DFT results

HISS run on C40 vanadium disilicide [P6₂22] (remark: without LO-TO splitting) finished: top zone-centre optical mode = 471 cm⁻¹
HSE06 run on S1 Sn2 Te1 [Pmn2₁] finished: computed VBM–CBM gap = 0.79 eV
MS-B86bl run on CaCd5 [P6/mmm] finished: electronic DOS in a window of about ±0.2 eV centered on the Fermi energy = 0.367 states/eV per atom
HISS run on La2 Li1 Nb1 O6 [P2₁/c] finished: computed VBM–CBM gap = 5.85 eV
r²SCAN run on Br2 Cl1 In1 Sr1 [P2₁/m], (001)-plane biaxial strain: -1.2% finished: lowest optical-branch frequency at the BZ center (negative for an imaginary mode) = 28.41 cm⁻¹, mean clamped-ion dielectric constant = 3.579, orientationally averaged refractive index in the long-wavelength limit = 1.892
PBEsol+DMFT run on TiIrSi [P-62m] finished: max. long-lived d moment (PM state) = 0.140 μ_B, maximum equal-time d-shell moment = 1.593 μ_B, quasiparticle mass enhancement 1/Z = 1.128
PET-MAD-S 1.6 (machine-learned potential) run on ZrS [P4/nmm], +1% biaxial strain in the (001) plane finished: volume = 18.8 A^3/atom; vs experiment: unstrained ZrS (P4/nmm): volume 19.88 Å³/atom (diffraction)
r²SCAN run on Pb1 S3 Se1 Sn3 [Cm] finished: computed VBM–CBM gap = 0.24 eV
r²SCAN run on C3 Si4 Sn3 [Cm] finished: mean nearest-neighbor distance d_NN(Si) = 1.998 Å
HSE06 run on BaSrW2O8 [I-4] finished: computed VBM–CBM gap = 6.14 eV
r²SCAN run on Ag1 Co2 Ru1 [P3m1], 9 GPa finished: volume = 12.7 A^3/atom
HSE06 run on Ca1 La1 Zn4 [Imm2] finished: ΔH_f = -0.33 eV per atom